{"compound": "theta-aluminum oxide", "system": "(100)-oriented surface, t_film = 5.7 Å", "method": "PBE+D3", "ionization potential (IP) [eV]": 6.98}
{"compound": "delafossite CuInO2", "space_group": "R-3m", "system": "neutral In vacancy, 28-atom cell", "method": "r2SCAN+D3(BJ)", "computed largest gap near EF [eV]": 1.054, "computed energy of the lowest unoccupied state relative to the highest occupied state [eV]": 0.000}
{"compound": "InAu₂Bi", "space_group": "P6̄m2", "system": "Al-for-In substitution (Al_In), 1 out of 8", "method": "RPBE", "remark": "doubtful: it includes the strain energy of another functional's geometry", "energy of substitution [eV]": 0.12}
{"compound": "CdHgSeTe", "space_group": "P3m1", "system": "(11-20) surface, 6.8 Å film", "method": "r²SCAN", "ionization potential (IP) [eV]": 5.72}
{"compound": "SiO2", "system": "(10-10) film, about 7 Å thick", "method": "PBEsol", "ionization potential (IP) [eV]": 7.41}
{"compound": "BiSb₃Te₆", "space_group": "Cm", "system": "freestanding sheet, 3-layer", "method": "PBE+D3(BJ)", "computed Eg [eV]": 0.30, "expt.": "bulk BiSb3Te6 (alloy, R-3m): band gap 0.17 eV (FTIR absorption edge)"}
{"compound": "Ti₂Se₃S", "system": "freestanding sheet", "method": "PBE", "ionization potential (IP) [eV]": 6.15}
{"compound": "Cd₈S₇Se", "space_group": "Cmmm", "system": "P-for-S substitution (P_S) (site 2 of 3), dopant: P, 14.3%", "method": "PBEsol", "cell length a [Å]": 7.726, "b-axis length [Å]": 21.81, "lattice parameter c [Å]": 3.813, "mean dopant–neighbour distance over the 6 closest atoms [Å]": 2.688, "relative change in volume per atom [%]": 0.012}